Calculated properties

szomolnokite (FeSO4·H2O) (C2/c) by r²SCAN0 => volume 10.1 Å³ per atom [experiment: volume = 10.12 Å³/atom (diffraction)]
Cr5B3 (chromium boride) (I4/mcm) by optB88-vdW => volume 9.2 Å³ per atom [experiment: volume = 9.91 Å³/atom (diffraction)]
KV2O4(IO3)3 (Ima2) by BLYP => volume 17.5 Å³ per atom [experiment: volume = 15.30 Å³/atom (293 K, diffraction)]
cubic perovskite barium zirconium oxide by r²SCAN+D3 => volume 14.8 Å³ per atom [experiment: volume = 14.73 Å³/atom (diffraction)]
Ca4Al6WO16 (I-43m) by LAK => volume 15.3 Å³ per atom [experiment: volume = 14.85 Å³/atom (diffraction)]
full-Heusler Co2FeGe by B3LYP => volume 12.1 Å³ per atom
Na2SrGeS4 (R3c) by AM05 => volume 23.5 Å³ per atom [experiment: volume = 23.15 Å³/atom (296 K, diffraction)]
dithorium trisulfide (Pnma) by vdW-DF3-opt2 => volume 22.9 Å³ per atom [experiment: volume = 23.61 Å³/atom (diffraction)]